DFT results

Q: What does PBEsol give for Zn4TaNbN6 (Cm)?
A: The mean atomic volume is 12.4 Å3/atom.

Task: estimate the HSE06 result for MnNi3S4 (P-43m) (-0.75% biaxial strain in the (110) plane).
Answer: mean atomic volume 16.4 Å3/atom

Q: What does PET-OMAD-S (machine-learned potential) give for Ba6NaCd2In3 (Immm) (+2% biaxial strain in the (010) plane)?
A: The mean atomic volume is 38.0 Å3/atom.

Task: estimate the PBEsol result for Ba2CaPbS4 (P2/m).
Answer: mean atomic volume 27.8 Å3/atom

Q: What does r2SCAN give for B2NP (P-4m2) (+1% [001] uniaxial strain)?
A: The mean atomic volume is 8.8 Å3/atom.

Task: estimate the PBEsol result for MnCoF6 (R-3) (remark: not the ground state).
Answer: mean atomic volume 12.1 Å3/atom

Task: estimate the HSE06+D3(BJ) result for TiSnTaSe6 (P3m1) (+2% biaxial strain in the (10-10) plane).
Answer: mean atomic volume 22.5 Å3/atom

Task: estimate the PBEsol result for Hf2NbRh6Zn3 (Immm).
Answer: mean atomic volume 14.7 Å3/atom

Q: What does r2SCAN+rVV10 give for Sr2Bi2O2S3 (C2/m)?
A: The mean atomic volume is 22.4 Å3/atom.

Task: estimate the PBEsol result for MgSc2O4 (Imma).
Answer: mean atomic volume 11.7 Å3/atom

Q: What does MACE-MPA-0 (machine-learned potential) give for Pt2CuZn5 (I4/mmm)?
A: The mean atomic volume is 14.1 Å3/atom.

Task: estimate the HSE06 result for AgSn2Te3 (Immm) (+2% [010] uniaxial strain).
Answer: mean atomic volume 29.3 Å3/atom

Task: estimate the LDA result for WPdPt (Cmcm).
Answer: mean atomic volume 14.5 Å3/atom

Task: estimate the MS0 result for Be2Cd2STe3 (P-4m2).
Answer: mean atomic volume 25.7 Å3/atom

Q: What does SevenNet-l3i5 (machine-learned potential) give for Zr4PdAu (Cmmm)?
A: The mean atomic volume is 20.9 Å3/atom.

Task: estimate the r2SCAN result for MoNi2Cu (P4/mmm).
Answer: mean atomic volume 11.9 Å3/atom

Task: estimate the PBEsol result for In2Al4P5As (P3m1).
Answer: mean atomic volume 22.4 Å3/atom

Task: estimate the PBEsol result for Ga6AlSb7 (I-4m2).
Answer: mean atomic volume 28.6 Å3/atom

Q: What does PBEsol+D3 give for Na2PbCdCl6 (R3) (+0.5% uniaxial strain along [1-100])?
A: The mean atomic volume is 24.9 Å3/atom.

Q: What does SCAN+rVV10 give for Ga2Te5 (I4/m)?
A: The mean atomic volume is 31.3 Å3/atom.

Q: What does PET-OMat-S (machine-learned potential) give for Cu2InAlS2Se2 (C2)?
A: The mean atomic volume is 21.8 Å3/atom.

Task: estimate the PET-OMat-S (machine-learned potential) result for IrCuAl2 (Fm-3m).
Answer: mean atomic volume 13.6 Å3/atom

Q: What does r2SCAN give for Cs2ThCl4Br2 (C2/m)?
A: The mean atomic volume is 36.2 Å3/atom.

In experiments on AlN (P63mc) at ambient pressure, the volume is 10.43 Å³/atom (diffraction).
Q: What does PBEsol give for AlN (P42/mnm) (pressure: 12 GPa)?
A: The mean atomic volume is 10.3 Å3/atom.

Task: estimate the rVV10 result for Zr3S5Te (P3m1) (+3% [11-20] uniaxial strain).
Answer: mean atomic volume 24.8 Å3/atom

Q: What does PET-MAD-S 1.6 (machine-learned potential) give for BaCu3B2 (P6/mmm)?
A: The mean atomic volume is 13.6 Å3/atom.

Q: What does HSE06 give for quaternary Heusler MnCoNiSn (F-43m) (-1% biaxial strain in the (001) plane)?
A: The mean atomic volume is 14.0 Å3/atom.

Q: What does MS0 give for CsRb2At3 (P-3m1) (biaxially strained by -0.5% in the (0001) plane)?
A: The mean atomic volume is 57.6 Å3/atom.

Task: estimate the HSE06+D3 result for LaFI2 (P63/mmc).
Answer: mean atomic volume 31.9 Å3/atom

Task: estimate the PBEsol result for LiLaS2 (I41/amd).
Answer: mean atomic volume 23.0 Å3/atom

Task: estimate the HSE06 result for Li4AgAu3S4 (C2/m).
Answer: mean atomic volume 19.4 Å3/atom

Q: What does rVV10 give for Na2MoBr6 (R-3) (-3% uniaxial strain along [11-20])?
A: The mean atomic volume is 28.1 Å3/atom.